First-principles data

Crystal & Symmetry & System & experimental value & Method & Remark & Result \\
\hline
inverse spinel Cd2SnO4 & Imma & F substituting for O (next to 3 Cd and 1 Sn), 1 in 16 & - & GGA-PBEsol & - & calculated gap between filled and empty levels 0.000 eV \\
GaIn$_{2}$PAs$_{2}$ & Cm & - & - & PET-MAD-S 1.6 (machine-learned potential) & - & formation energy -0.40 eV per atom \\
Sn$_{3}$AuZr$_{5}$ & P6$_{3}$/mcm & - & - & GGA-PBE & - & density of states within about 0.4 eV of the Fermi level 0.773 states/eV per atom; highest zone-centre vibration of the computed cell 229.5 cm⁻¹ \\
4H hexagonal Ag & - & - & - & LDA & - & density of states within about 0.2 eV of the Fermi level 0.264 states/eV per atom; mean Fermi velocity 13.76 10⁵ m/s \\
K3NaTe2O8 & P-3m1 & - & - & r²SCAN & doubtful & hole mass (harmonic mean over directions) 3.044 m_e \\
vacancy-ordered double perovskite Cs$_{2}$TeBr$_{6}$ & Fm-3m & - & - & GGA-PBE & - & highest zone-centre vibration of the computed cell 183.3 cm⁻¹ \\
ZnSe & - & (110) film, about 12 Å thick, with S for the outermost Se & - & WC & - & electron affinity 4.11 eV \\
Ti$_{2}$WMoSi$_{4}$ & Pmm2, orthorhombic & Sb substitutional on Si (Sb$_{Si}$) (next to 2 Mo, 6 Si, 3 Ti and 1 W), 6.25% Sb-doped & - & r²SCAN & - & lattice constant a 3.151 Å; lattice constant b 7.759 Å; lattice constant c 4.894 Å; mean distance from the doped site to its 12 nearest neighbours 2.874 Å; change in volume per atom 2.216 % \\
defect chalcopyrite Ga$_{2}$ZnS$_{4}$ & - & Pb substitutional on Ga (site 1 of 2), 1 in every 10 substituted & - & GGA-PBE & - & lattice constant a 5.365 Å; lattice constant c 10.76 Å; mean distance from the doped site to its 4 nearest neighbours 2.674 Å; change in volume per atom 2.065 % \\
P-WCu$_{2}$S$_{4}$ & - & two-dimensional crystal, 3 ML & - & optB88-vdW & - & cleavage energy 0.36 J/m² \\
O3-CrNaO$_{2}$ & - & - & - & SCAN & not the ground state & largest spin moment on one atom 2.855 μB \\
ThTe2I2 & C2/m & sheet, 2 layers & - & r2SCAN+rVV10 & - & electron affinity 4.29 eV \\
Hf2TiSnS8 & P2/m & - & - & PBE+D3(BJ) & - & volume 21.1 Å³ per atom \\
zinc-blende InSb & F-43m & (110) surface plane, 4.6 Å thick film & - & LDA & - & surface energy 0.45 J/m² \\
LaBa$_{2}$SbO$_{6}$ & R-3 & neutral antisite Sb on the La sublattice, 40 atoms per supercell, pure elements as reference & - & r2SCAN+D4 & - & formation energy 6.70 eV \\
GeSi$_{2}$O$_{6}$ & C2 & - & - & rigid-ion Morse (force field) & - & volume 13.7 Å³ per atom \\
CuLiBr$_{2}$ & Pmn2$_{1}$ & (100) surface plane, 6.0 Å thick film & - & GGA-PBEsol & - & electron affinity 2.93 eV \\
ordered TiSi$_{0.5}$Ge$_{0.5}$ & C2/m & - & - & LDA & doubtful: it includes the strain energy of another functional's geometry & formation energy -0.56 eV per atom \\
CuO & P4$_{2}$/mmc & (101) surface plane, 10.2 Å thick film & - & rev-vdW-DF2 & doubtful: it includes the strain energy of another functional's geometry & surface energy 0.85 J/m² \\
In$_{4}$K & I4/mmm & (100) surface plane, 9.9 Å thick film & - & GGA-PBE & - & mean distance to the nearest neighbour 3.152 Å; distance between the film's outermost nuclei 7.639 Å; shortest distance between two atoms 2.937 Å \\
Ta2WSi6 & C222 & (001) surface, 6.5 Å film & - & GGA-PBEsol & - & work function 4.13 eV \\
HgPb$_{3}$SeTe$_{3}$ & Amm2 & (010) surface plane, 18.2 Å thick film & - & MACE-MPA-0 (machine-learned potential) & - & surface energy 0.18 J/m² \\
ordered InTe$_{0.5}$Se$_{0.5}$ & P4/mmm & - & - & MACE-MPA-0 (machine-learned potential) & - & elastic Debye temperature 172.1 K \\
wurtzite GaAs & - & (10-10) surface plane, 3.5 Å thick film & bulk GaAs (phase not stated): band gap = 1.42 eV (298 K, direct, intrinsic) & GGA-PBE & - & calculated band gap 1.65 eV \\
Ga$_{3}$PBi$_{2}$ & Imm2 & (100) surface plane, 8.5 Å thick film & - & GGA-PBEsol & - & surface energy 0.44 J/m² \\
AlBN2 & P3m1 & (11-20) surface, 8.6 Å film & - & GGA-PBEsol & - & ionization energy 5.17 eV \\
B$_{8}$AsP$_{3}$Sb$_{4}$ & I-4m2 & - & - & HSE06@PBE & - & calculated band gap 1.26 eV \\
ScYN2 & - & (11-20) film, about 8 Å thick, with Ga for the outermost Sc & - & GGA-PBEsol & - & electron affinity 2.12 eV \\
In$_{4}$AsP$_{2}$N & P-42m & - & - & PET-MAD-S 1.6 (machine-learned potential) & - & volume 23.4 Å³ per atom \\
ordered Ba$_{0.5}$Sr$_{0.5}$Si$_{2}$ & C222$_{1}$ & (110) surface plane, 13.3 Å thick film & - & GGA-PBE & - & ionization energy 3.01 eV \\
MoN & P6$_{3}$/mmc & (11-20) surface plane, 7.1 Å thick film & MoN (phase not stated): work function = 5.33 eV (capacitor top electrode material) & GGA-PBE & - & work function 4.00 eV \\
ordered W$_{0.5}$Mo$_{0.5}$Se$_{2}$ & P-6m2 & Ta substitutional on W, 1 in every 4 substituted & W0.5Mo0.5Se2 (monolayer, P63/mmc): optical gap = 1.57 eV (monolayer, 300 K, photoluminescence) & r2SCAN+D3(BJ) & doubtful: the moment doesn't fit the electron count, so bands are partly filled on this k-mesh & calculated widest gap near the Fermi level 0.659 eV; calculated gap between filled and empty levels 0.000 eV \\